Simulation summary

ordered Cd0.5Zn0.5S0.5Se0.5 [P3m1, #156], +3% biaxial strain in the (11-20) plane
functional: r2SCAN meta-GGA
conduction-band effective mass: 0.13 m_e

Na2Ti2Sb2O [I4/mmm, #139], +3.6% biaxial strain in the (110) plane, other dimensions held
functional: DFT (PBE)
magnetic moment: 0.08 Bohr magnetons per atom

In4GaAlP6 [Cm, #8], +3.38% shear strain between [001] and [010]
functional: DFT (PBEsol)
computed bandgap: 0.88 eV

AgThCuS3 [Cmcm], on the lattice of KThCuS3
functional: DFT (PBEsol)
conduction-band effective mass: 1.12 m_e

Sn2OF2 [C2/m, #12]
functional: r2SCAN+rVV10
cell volume per atom: 17.9 Å³ per atom
experiment: volume = 18.87 Å³/atom (diffraction)

CuBS2 [I-42d], +1% biaxial strain in the (001) plane
functional: DFT (PBEsol)
remark: doubtful
mean in-plane stress σ_∥ (positive = tensile): 1.587 GPa

PbHgTe2 [R-3m, #166]
functional: MACE-MPA-0 (machine-learned potential)
cell volume per atom: 32.0 Å³ per atom

HfSSe [P3m1, #156], -3% biaxial strain in the (0001) plane
functional: PBE+D3(BJ)
remark: doubtful: the gap is so narrow that the bands may be crossed or inverted
computed bandgap: 0.04 eV

MgNiZn [Imma], at 6 GPa
functional: DFT (PBE)
electronic DOS in a window of about ±0.2 eV centered on the Fermi energy: 0.421 states/eV per atom

SbRuO3 [P4mm]
functional: DFT (PBE)
computed bandgap: 0.00 eV

boron nitride (BN), sheet, -1.5% biaxial strain in its plane
functional: Tersoff (force field)
elastic strain energy: 14.37 meV per atom
average in-plane stress σ_2D (+ tensile, − compressive): -5.887 N/m

Fe6B2Sn5 [Amm2, #38]
functional: DFT (PBE)
magnetic moment: 0.00 Bohr magnetons per atom